Calculated properties

formula; symmetry; case; method; remark; result; lab value
Pb₂DyTaO₆; R3, #146; -; PBEsol, at 0 K, by one route; -; spontaneous polarisation 57.8 μC/cm²; -
Ruddlesden-Popper Rb₃Cd₂Cl₇; -; -; HSE06; -; calculated least direct gap 4.52 eV; -
Tl₂ReNCl₄; P4mm, #99; -; r2SCAN; -; "density 5.70 g/cm³; energy above competing phases 76 meV/atom; cohesive energy 3.54 eV/atom"; -
ZrO(SO₄); I4̄m2, #119; -; PBEsol; -; calculated band gap 3.54 eV; -
GaSnGeP; R3m, #160; -; HSE06; -; magnetic moment 0.00 μB/atom; -
CsAuP; Cmce, #64; -; r2SCAN+rVV10; -; static dielectric constant 9.3; -
Ge₂TeBr₂; R3̄m, #166; temperature: 600, doping: 20; r2SCAN with spin-orbit coupling; -; "conductivity mass with 10²⁰ electrons per cm³ at 600 K 0.60 mₑ; peak power factor with electrons at 600 K for 10 fs 27.3 μW/(cm K²); peak power factor with electrons at 600 K for 10 fs along the best axis 35.1 μW/(cm K²); conductivity mass with 10²⁰ holes per cm³ at 600 K 0.82 mₑ; peak power factor with holes at 600 K for 10 fs 13.2 μW/(cm K²); peak power factor with holes at 600 K for 10 fs along the best axis 23.9 μW/(cm K²)"; -
K₂Tl₂V₂O₇; P3̄m1, #164; -; r2SCAN; -; volume 17.7 Å³/atom; -
Li8OF3; R-3m; -; PBE; -; magnetic moment 0.00 μB/atom; -
YPaO₄; I4₁/amd, #141; -; r2SCAN; -; formation energy -4.02 eV/atom; -
Nb12AlGe2Sb; Fm-3; (311) surface; PBEsol; -; surface energy 2.18 J/m2; -
CsI₂Br; Cmc2₁, #36; -; r2SCAN+rVV10; -; "change of the mean refractive index with pressure 56.32 10⁻³ per GPa; largest Brillouin figure n⁷p²/ρv 3644 10⁻⁹ m² s/kg"; -
CsSbO3; R-3; -; r2SCAN; -; static dielectric constant 6.8; -
SbCl₃; P6₃/mmc, #194; -; the Bethe-Salpeter equation (on r2SCAN's bands); -; "binding energy of the lowest singlet exciton by the Bethe-Salpeter equation 1.091 eV; height of the first bright exciton above the lowest singlet 444 meV; total oscillator strength of the first bright exciton 0.24 per nm³; best-polarised oscillator strength of the first bright exciton 0.4 per nm³; height of the lowest singlet exciton above the lowest triplet 813.0 meV"; -
Ba₂VN₃; Cmce, #64; -; HSE06; -; calculated least direct gap 2.44 eV; -
LiMgPdSi; F-43m; -; r2SCAN; -; "density 4.84 g/cm³; energy above competing phases 4 meV/atom; cohesive energy 3.53 eV/atom; states at Fermi level 0.27 per eV per atom"; -
TlAgHfTe₃; Cmc2₁, #36; -; r2SCAN; -; formation energy -0.60 eV/atom; -
ScPdIn; P6̄2m, #189; -; r2SCAN with the coupling to phonons; -; Sommerfeld coefficient γ in r2SCAN 6.32 mJ/(mol K²); -
TiGe₂; Cmcm, #63; compare: mixture; PBEsol against the same mixture; -; energy in PBEsol above the mixture of its competing phases -44 meV per atom; -
YbAuTl; P6̄2m, #189; -; r2SCAN; -; volume 23.8 Å³/atom; -
V2O5; C2/m; -; r2SCAN+rVV10; without LO-TO splitting; highest zone-center phonon 1035 cm-1; V2O5 (layered V2O5 (PDF 41-1426), Pmmn): highest zone-centre phonon 996 cm⁻¹ (powder, operando Raman spectroscopy)
BaB₂O₄; C2/c, #15; -; r2SCAN; -; formation energy -2.88 eV/atom; -
CsBiCl₂F₂; Cmcm, #63; -; r2SCAN, of the electrons alone, at long wavelengths; -; "birefringence 0.339; refractive index 1.760"; -
TaWB₃; Cmcm, #63; -; PBEsol; -; volume 9.5 Å³/atom; -